First-principles data

- Ba4InIrO8 (Cmmm): r2SCAN electron effective mass along the a axis 11 m0, effective electron mass in the c direction 14 m0, electron m* (∥ b) 14 m0
- Cr4Zr3NbF24 (Pm): r2SCAN+U electron m* (∥ b) 23 m0
- NaNiIrO4 (Imma): r2SCAN+U effective electron mass in the c direction 0.28 m0, electron effective mass along the a axis 1.8 m0, electron m* (∥ b) 9.3 m0
- CuMnTaO6 (P42nm): r2SCAN+U electron mass m* in the basal (ab) plane 10 m0, effective electron mass in the c direction 12 m0
- RbTlGeSe2S (C2/m): r2SCAN+rVV10 electron m* (∥ b) 0.83 m0, m_e* at 10° from [10−1] 0.96 m0, m_e* at 10° from [101] 2.4 m0
- Tl2Te3 (Cc): r2SCAN+rVV10 electron m* (∥ b) 0.52 m0, m_e* at 10° from c 0.55 m0, m_e* at 10° from the (100) plane normal 0.88 m0
- Li4ZnMnO6 (C2): r2SCAN+U electron effective mass m_e* at 2° from a 2.7 m0, electron m* (∥ b) 2.8 m0, effective mass of electrons at an angle of 2° to the normal of the ab plane 17 m0
- Ca4ZnFe3Si8O24 (P2): r2SCAN+U m_e* at 15° from [10−1] 0.51 m0, electron m* (∥ b) 0.53 m0, m_e* at 19° from [101] 0.54 m0
- Na2NbO3F (P4/nmm): r2SCAN electron mass m* in the basal (ab) plane 0.31 m0
- Tm2Te3 (Fddd): r2SCAN+rVV10 electron effective mass along the a axis 0.30 m0, effective electron mass in the c direction 0.31 m0, electron m* (∥ b) 0.34 m0
- AgIn5S8 (P-42m): r2SCAN+rVV10 electron mass m* in the basal (ab) plane 0.21 m0, effective electron mass in the c direction 0.22 m0 [experiment: AgIn5S8 (alloy, Fd-3m): electron mass 0.2 m_e (fit to temperature-dependent Hall data)]
- Pb5SnS6 (C2/m): r2SCAN+rVV10 conduction-band effective mass along the [101] axis 0.17 m0, conduction-band effective mass along the [10−1] axis 0.17 m0, electron m* (∥ b) 0.18 m0